Simulation summary

| compound | space group | functional | remark | theoretical band gap [eV] | experiment |
|---|---|---|---|---|---|
| Nb5TlPb2Te2 | P4/mmm | rev-vdW-DF2 | - | 0.00 | - |
| (OF2)(PF5) | P1, no. 1 | r2SCANh | - | 5.78 | - |
| TeO2 (tellurium dioxide) | P-421m, no. 113 | HSE06+D3 | - | 3.84 | TeO2 (P41212): band gap 3.58 eV (powder, 295 K, diffuse reflectance) |
| Na2PdTeS | Cm, no. 8 | hybrid DFT (HSE06) | - | 1.19 | - |
| AgCuSb2Se4 | P-1, no. 2 | DFT (r2SCAN) | - | 0.77 | - |
| MgNiTe | F-43m, no. 216 | DFT (r2SCAN) | - | 0.00 | - |
| 3R-molybdenum disulfide | - | HSE06+D3 | - | 1.24 | - |
| V3B7 | C2/m | DFT (r2SCAN) | - | 0.00 | - |
| Sr2PbTi4SnO12 | Pmm2, no. 25 | hybrid DFT (HSE06) | - | 2.93 | - |
| YScTe3Se | P-1, no. 2 | hybrid DFT (HSE06) | - | 0.97 | - |
| Zr2Ni2InBi | I-42d, no. 122 | hybrid DFT (HSE06) | - | 0.50 | - |
| WTe2 (tungsten ditelluride) | P63/mmc, no. 194 | HSE06+D3 | - | 0.97 | WTe2 (1T', 6-layer polytype): band gap 0.06 eV (quantum spin Hall monolayer on bilayer graphene/6H-SiC, ARPES) |
| FrPbAt3 | R-3c | hybrid DFT (HSE06) | without spin-orbit coupling | 1.69 | - |
| K2NaSb | F-43m | hybrid DFT (HSE06) | - | 1.44 | - |
| Ti2O3(TeO3) | P21/c, no. 14 | r2SCAN+rVV10 | - | 2.62 | - |
| LiZnGaO3 | P21, no. 4 | hybrid DFT (HSE06) | - | 4.11 | - |